With DFT-LDA, we obtain for ZnCdO2 (space group P3m1, trigonal) a V/N of 13.5 Å³ per atom.

As measured, CsI (Pm-3m) has a volume of 47.62 Å³/atom (diffraction). With GGA-PBEsol, we obtain for rock-salt CsI a V/N of 55.9 Å³ per atom.